Computed values

DFT (PBEsol) gives Pb2Th5O12 [I4/mmm] a calculated bandgap of 2.47 eV.
HSEsol gives BiCuTeBr2 [R3m] a calculated bandgap of 1.59 eV.
r2SCAN meta-GGA predicts that RaBaTi2S6 [P3m1] has a calculated bandgap of 0.35 eV.
r2SCAN meta-GGA predicts that KMn2Zn2As3 [P4mm] has a calculated bandgap of 0.48 eV.
r²SCAN+rVV10 gives LuHO [Pnma] a calculated bandgap of 3.92 eV.
optB86b-vdW predicts that TlH2PO4 [P1] has a calculated bandgap of 4.03 eV.
r²SCAN+rVV10 predicts that K2NaP [P63/mmc] has a calculated bandgap of 0.80 eV.
GW (G0W0@r²SCAN) predicts that CsBaBr3 [Cmcm] (start: r²SCAN) has a calculated bandgap of 7.27 eV.
DFT (PBE) gives La2MgGeO6 [R-3] a calculated bandgap of 4.21 eV.
HSE06 hybrid DFT gives Bi2InS4Cl [C2/m] a calculated bandgap of 2.34 eV.
an optimally tuned hybrid with spin-orbit coupling predicts that Ba3ZnTa2O9 [P-3m1] has a calculated bandgap of 5.52 eV.
r2SCAN meta-GGA gives EuRh2P2 [I4/mmm] a calculated bandgap of 0.00 eV.
HSE06 hybrid DFT predicts that Al3BO6 [P21] has a calculated bandgap of 7.69 eV.
HSE06 hybrid DFT gives TlTaS3 [Pnma] a calculated bandgap of 0.92 eV. Experiment gives it an optical gap of 0.78 eV (at an unstated temperature).
HSE06 hybrid DFT gives LiGaS2 [Pna21] a calculated bandgap of 4.24 eV. In experiments on LiGaS2 (Pna21), the band gap is 4.15 eV.
HSE06 hybrid DFT predicts that KLiZnO2 [C2/m] has a calculated bandgap of 3.96 eV.